chalcopyrite zinc silicon arsenide; GGA-PBE; clamped-ion dielectric permittivity ε(∞): 13.2 [expt.: electronic permittivity = 10.308 (in the basal plane)]
CaFe4Sb12 (space group Im-3); r²SCAN; lattice parameter a: 9.199 Å [expt.: a = 9.14 Å (powder, 3 K, diffraction)]